Simulation summary

Formula, Symmetry, Case, Method, Remark, Result, lab value
hexagonal dilithium peroxide, -, -, hybrid DFT (HSE06), -, computed smallest direct gap 4.266 eV, "optical gap 3.0 eV (powder, 295 K, UV/Vis diffuse reflectance)"
strontium indium aluminum germanide (SrInAlGe2), #156, -, hybrid DFT (HSE06), -, formation energy -0.36 eV per atom, -
SnCdZnO3, P-3m1, -, SevenNet-l3i5 (machine-learned potential), -, bulk modulus 128 GPa, -
InAl4N4Sb, #160, -, LAK, -, density of states within about 0.2 eV of the Fermi level 0.105 states/eV per atom, -
Zr-Ag-Au-In compound Zr8AgAuIn2, #12, -, PET-MAD-S 1.6 (machine-learned potential), without LO-TO splitting, highest zone-center phonon 202 cm⁻¹, -
spinel CdAl2O4, Fd-3m, -, PET-MAD-S 1.6 (machine-learned potential), -, volume 10.5 Å³ per atom, -
magnesium scandium tin oxide (MgSc2SnO6), #146, -, DFT (PBEsol), -, volume 11.4 Å³ per atom, -
Ba3Sb2O8, #166, (0001) in-plane biaxial strain of -1.2%, DFT (r2SCAN), -, lowest optical phonon at the zone centre (negative if imaginary) -48.91 cm⁻¹, -
CaCu2SiAs, I4mm, -, DFT (LDA), -, volume 15.9 Å³ per atom, -
Ti3MoW2Ge2Si, #38, -, r2SCAN-L, -, formation energy -0.40 eV per atom, -
W2OF8, #12, (001) in-plane biaxial strain of +3.6%, HISS, -, computed smallest direct gap 1.765 eV, -
Rb2Li2CaZnSe4, C222, -, DFT (PBEsol), -, bulk modulus 21 GPa, -
Ni-Al compound Ni5Al, #65, "-4.5% strain along [001], no Poisson relaxation", MS-B86bl, -, density of states within about 0.2 eV of the Fermi level 0.709 states/eV per atom; spin polarisation near the Fermi level -43.47 %; largest spin moment on one atom 0.440 μB, -
Ti-Rh compound Ti3Rh, #221, -, DFT (r2SCAN), doubtful, lowest optical phonon at the zone centre (negative if imaginary) 43.04 cm⁻¹, -
Cu2HgBrCl2I, P1, -, DFT (PBEsol), -, bulk modulus 20 GPa, -
PbO (plumbous oxide), #225, -, DFT (LDA), -, volume 17.1 Å³ per atom, "PbO (P4/nmm): volume 19.83 Å³/atom (295 K, diffraction)"
InGa3As2P2, Amm2, -, DFT (PBEsol), -, volume 22.7 Å³ per atom, -
magnesium cadmium zinc oxide (Mg2CdZn3O6), #156, -, hybrid DFT (HSE06), -, computed band gap 3.00 eV, -
CoPtSi, F-43m, -, hybrid DFT (HSE06), -, volume 13.4 Å³ per atom, -
scandium platinum gallium silicide (Sc3PtGa3Si2), #189, -, DFT (PBEsol), -, elastic constant C33 203.0 GPa; elastic constant C44 92.16 GPa; Poisson's ratio (Hill average) 0.276; longitudinal speed of sound in a polycrystal 5.520 km/s; transverse speed of sound in a polycrystal 3.072 km/s; elastic Debye temperature 399.3 K, -
Cd5SSe3Te, #107, -, DFT (PBEsol), -, formation energy -0.42 eV per atom, -
MnSiAl, P42/mmc, -, hybrid DFT (HSE06), doubtful, shear modulus (Hill average) 30.69 GPa; Young's modulus (Hill average) 69.55 GPa; elastic constant C11 183.5 GPa; elastic constant C12 -16.08 GPa; elastic constant C13 37.10 GPa; elastic constant C33 18.95 GPa, -
BaSrAl4S4Se4, #21, at a pressure of 6 GPa, PET-OMat-S (machine-learned potential), -, volume 23.6 Å³ per atom, -
MgH4O2Cl2, #12, -, HSE06+BSE, -, binding energy of the lowest direct exciton 0.817 eV; energy of the lowest bright exciton 5.998 eV; refractive index at 589 nm with excitons 1.714, -